Simulation summary

According to PET-OMat-S (machine-learned potential), Y2Se3 (yttrium(III) selenide) (C2/m) ((001) biaxial strain, ε = +3%) (remark: without LO-TO splitting) has a highest Γ-point phonon frequency of 205 1/cm.

At the DFT-PBEsol level, Si2VZr2 (P4/mbm) shows an incompressibility of 160 GPa.

According to DFT-PBEsol, CsCl-type cobalt monosilicide has an electronic DOS in a window of about ±0.2 eV centered on the Fermi energy of 0.895 states/eV per atom, a Fermi-surface average of vF of 2.574 10⁵ m/s, an electron spin polarization in an energy window around EF of -54.61 % and a highest spin moment of any atom of 0.509 μ_B.

As measured, Pd2Ta (Immm) has a volume of 15.36 Å³/atom (diffraction). At the TM level, Pd2Ta (I4/mmm) shows a cell volume per atom of 15.7 Å3/atom.

At the SevenNet-0 (machine-learned potential) level, InO2Rb (R-3m) shows a GH of 38.73 GPa, a Hill-averaged Young's modulus of 100.4 GPa, an elastic stiffness coefficient c11 of 153.3 GPa, an elastic stiffness coefficient c12 of 69.01 GPa, an elastic stiffness coefficient c13 of 38.26 GPa and an elastic stiffness coefficient c33 of 144.6 GPa.

At the DFT-HSE06 level, CaCuLa2 (R-3m) shows a formation enthalpy of 0.07 eV/atom.

According to GFN1-xTB (tight binding), B4NP3 (Imm2) ((010) biaxial strain, ε = +1%) has a computed lowest direct band-gap energy E_dir of 0.728 eV.

According to DFT-PBEsol, C8Mo2Si3Ti3 (P3m1) (remark: without LO-TO splitting) has a highest Γ-point phonon frequency of 794 1/cm.